Computed values

cubic RhTi₇ (space group #229)
functional: r2SCAN, harmonic
lowest Γ-point optical phonon frequency (r2SCAN, negative if imaginary): 34 cm⁻¹
highest optical phonon frequency at the Gamma point calculated with r2SCAN without LO/TO splitting: 264 cm⁻¹
ω_min at cell-doubling q-points (r2SCAN, negative if imaginary): 64 cm⁻¹
r2SCAN imaginary soft-mode frequency (most negative value, 0 if none): 0 cm⁻¹
maximum phonon frequency (r2SCAN): 264 cm⁻¹
phonon DOS centroid (r2SCAN): 163 cm⁻¹

tetragonal Cu₂K₃Br₆ (space group #139)
functional: DFT (r2SCAN)
mean atomic volume: 29.9 Å³/atom

tetragonal CuMn₃La₂Ge₄ (space group #115)
functional: DFT (r2SCAN)
density ρ: 6.84 g/cm3
energy relative to competing phases: 15 meV/atom
crystal binding energy relative to isolated atoms: 4.32 eV atom⁻¹
density of states at the Fermi energy: 0.53 per eV per atom

orthorhombic dicalcium germanide (space group #62)
functional: r2SCANh
mean atomic volume: 27.8 Å³/atom
observed: Ca2Ge (P63mc): volume = 31.39 Å³/atom (diffraction)

orthorhombic PdTbAs (space group #62)
functional: DFT (r2SCAN)
bulk modulus K: 115 GPa

B20-type manganese monogermanide
functional: DFT (r2SCAN)
density ρ: 7.40 g/cm3
energy relative to competing phases: 88 meV/atom
crystal binding energy relative to isolated atoms: 3.62 eV atom⁻¹
density of states at the Fermi energy: 0.41 per eV per atom

monoclinic Ti₃Hf₂Si₄ (space group #14), N interstitial
functional: DFT (r2SCAN)
binding energy for single-N insertion: 0.84 eV
excess volume of the cell with one added N atom over the pristine cell: 6.8 Å³
change in total cell magnetisation on addition of one nitrogen atom: 0.00 μB

ferroelectric orthorhombic zirconium(IV) oxide
functional: a search for hops corrected in HSE06 (with a learned potential, which alone relaxed some or all structures)
remark: here with no correction for the supercell's size
HSE06 hybrid-functional 3D percolation barrier for oxygen vacancy hopping: 0.73 eV

orthorhombic Y₄S₃ (space group #65)
functional: DFT (r2SCAN)
specific surface energy of the easiest face in its most favourable termination: 0.66 J/m2
work function of the most stable termination of the lowest-energy surface: 2.63 eV

AgGaGe2Se6 (space group Cc)
functional: DFT (r2SCAN)
mean atomic volume: 27.3 Å³/atom

D019 Cd₃Mg
functional: DFT (r2SCAN)
rigidity modulus: 17 GPa
elastic modulus: 45 GPa
observed: shear modulus = 11 GPa (Voigt average from measured stiffnesses)

Sr2FeTaO6 (space group P21/c), (10-1) surface
functional: r2SCAN+U
E_surf: 1.37 J/m2

hexagonal Al₃Cu₂Ca (space group #191)
functional: DFT (r2SCAN)
formation enthalpy: -0.36 eV atom⁻¹

trigonal Bi₄As₂Te₃ (space group #164)
functional: HSE06+D3
magnetic moment: 0.00 μ_B/atom

MgRh6SiAs3 (space group P-6m2)
functional: DFT (r2SCAN)
density ρ: 9.11 g/cm3
energy relative to competing phases: -10 meV/atom
crystal binding energy relative to isolated atoms: 5.01 eV atom⁻¹
density of states at the Fermi energy: 0.43 per eV per atom

Ca3Ru2O7 (space group Cmc21)
functional: r2SCAN+U
rigidity modulus: 63 GPa
elastic modulus: 166 GPa

orthorhombic Ga₅Zr₃(001) (space group #63)
functional: RPA, on RPBE's structures
CO adsorption energy (RPA): -1.40 eV

monoclinic Ir₈Fe₃(113) (space group #12)
functional: DFT (r2SCAN)
remark: on (113), O next to Fe and Ir, H to Ir
r2SCAN energy of H₂O fragments coadsorbed on neighboring sites: -0.57 eV

Ca4AuZn3 (space group P4/mmm)
functional: DFT (r2SCAN)
formation enthalpy: -0.37 eV atom⁻¹

CaSnGeO5 (space group P-1)
functional: hybrid DFT (HSE06)
calculated minimum direct band gap: 4.55 eV
density ρ: 5.03 g/cm3
energy relative to competing phases: -16 meV/atom

tetragonal AuNiZr(110) (space group #107), NM calculation
functional: DFT (r2SCAN)
electron work function: 4.26 eV

Y36VW5O72 (space group P-1)
functional: DFT (r2SCAN)
mean atomic volume: 13.4 Å³/atom

rhombohedral BiLa₃O₆ (space group #148)
functional: DD-RSH-CAM
calculated fundamental gap at the DD-RSH-CAM level: 4.65 eV

rhombohedral Bi₂GeS₄(0001) (space group #166)
functional: r2SCAN+rVV10
E_surf: 0.14 J/m2